At the r2SCAN+rVV10 level, the (0001) BaPt2 surface [P6/mmm] shows a surface energy σ of 1.21 J/m2.
According to DFT (r2SCAN), SrPdF4 [I4/mcm] has a calculated electronic band gap of 1.68 eV.
According to DFT (r2SCAN), the (101) YCuC surface [P42/mmc] has a surface energy σ of 1.62 J/m2.
According to DFT (r2SCAN), LiMgAlF6 [R3] has a formation energy per atom of -3.67 eV atom⁻¹.
At the DFT (PBE) level, AuCu3-type YIn3 shows a formation energy per atom of -0.43 eV atom⁻¹.
In the lab, LaTaO4 (P21/c) shows a volume of 13.59 Å³/atom (diffraction). According to DFT (r2SCAN), monoclinic lanthanum orthotantalate has a cell volume per atom of 13.7 A^3/atom.
At the DFT (r2SCAN) level, Na4BaO3 [P-31m] shows a cell volume per atom of 15.9 A^3/atom.
According to DFT (r2SCAN), caesium aluminium molybdate [P-3m1] has a net spin moment of 0.00 μ_B/atom.
At the DFT (r2SCAN) level, BaPr3Ni4 [P21/m] (remark: 4f moments left out) shows a net spin moment of 0.00 μ_B/atom.
At the DFT (r2SCAN) level, CuAl2-type Ta2Ni [I4/mcm] shows a formation energy per atom of -0.25 eV atom⁻¹.
At the r2SCAN+rVV10 level, ZrRhZn [Cmcm] shows a ρ_calc of 8.64 g cm⁻³, an E_hull (compound itself excluded from the hull) of -35 meV/atom, a cohesive energy per atom of 5.22 eV atom⁻¹ and a DOS at EF of 0.47 per eV per atom.
According to hybrid DFT (HSE06), RbBe2F5 [P321] has a calculated electronic band gap of 9.37 eV.
According to G0W0@r2SCAN, PbP2O7 [P21] has a calculated G0W0 band gap of 4.70 eV.
According to r2SCAN+rVV10, the (0001) Ca4O3(OH)2 surface [P-3m1] has a VBM depth below vacuum of 4.34 eV.
Experimentally, Ba3V2O8 (R-3m) has a volume of 15.88 Å³/atom (diffraction). At the DFT (r2SCAN) level, palmierite-type barium orthovanadate shows a cell volume per atom of 15.9 A^3/atom.
At the DFT (r2SCAN) level, Zr4Cu7Al4 [Pm] shows a ρ_calc of 6.38 g cm⁻³, an E_hull (compound itself excluded from the hull) of 78 meV/atom, a cohesive energy per atom of 4.63 eV atom⁻¹ and a DOS at EF of 0.41 per eV per atom.
According to r2SCAN+rVV10, KSn2Cl5 [I4/mcm] has a ρ_calc of 3.50 g cm⁻³, an E_hull (compound itself excluded from the hull) of -15 meV/atom and a cohesive energy per atom of 3.32 eV atom⁻¹.
At the r2SCAN+rVV10 level, protactinium carbide [P4/mmm] shows a formation energy per atom of -0.19 eV atom⁻¹.
According to DFT (r2SCAN), the (010) LiMgPd surface [Cmmm] (another termination) has a work function of 3.76 eV.
At the DFT (r2SCAN) level, Ru4SiP [P4mm] shows a formation energy per atom of -0.25 eV atom⁻¹.
At the DFT (r2SCAN) level, the (101) LaMgSn surface [Pnma] shows a surface energy σ of 0.87 J/m2.
At the an optimally tuned hybrid (PBE-based) level, zinc nitride fluoride [Pna21] shows a tuned fraction of short-range exact exchange of 23.7 % and a WF spread Ω for the orbital used to tune the hybrid of 3.51 Å².
According to DFT (r2SCAN), the (310) Zn4P6N12S surface [I-43m] (remark: may be polar) has a surface energy σ of 2.27 J/m2.
At the DFT (r2SCAN) level, rubidium aluminium molybdate [R-3] shows a cell volume per atom of 16.1 A^3/atom.
At the VASP (PBEsol with hybrid band edges) level, Si, doped with 10^18.7 cm⁻³ Ga, grown at 700 °C with 10^−2 bar of hydrogen, annealed at 475 °C shows a base-10 logarithm of the hole concentration per cm³ of 18.57, a log₁₀ solid solubility (cm⁻³) of 18.90 and a dopant chemical potential relative to saturation of -0.0838 eV.
In the lab, GeO2 (P42/mnm) shows a volume of 9.26 Å³/atom (diffraction). At the DFT (r2SCAN) level, germanium oxide [Pnma] shows a cell volume per atom of 10.1 A^3/atom.
At the DFT code (PBEsol) level, GaN: GaN with 1 O added, and 1 Ga and 1 N removed, in charge state −1, structure f344ca shows a net change in energy since the start of 0.90 eV.
At the DFT code (PBEsol) level, Si: the Si(001) surface with 1 As, 2 B and 1 H added, structure a6395d shows a net change in energy since the start of -3.05 eV.
According to DFT (r2SCAN), Hf3Cu3Sn3Sb [R3c] has a cell volume per atom of 19.2 A^3/atom.
At the PET-MAD level, the (11-21) YIrSn surface [P-62m] shows a ΔE_ads of undissociated CH4 (relaxed and computed with an ML potential) of -0.36 eV and a co-adsorption energy of neighbouring CH4 fragments from a machine-learning interatomic potential at its own optimised geometries of -0.35 eV.
At the DFT (r2SCAN) level, SrPtP [P21/c] shows a ρ_calc of 7.47 g cm⁻³, a cohesive energy per atom of 4.81 eV atom⁻¹ and a DOS at EF of 0.058 per eV per atom.
According to DFT (r2SCAN), the (0001) Ca2Ir2I surface [P-6m2] (another termination) has a surface energy σ of 0.57 J/m2.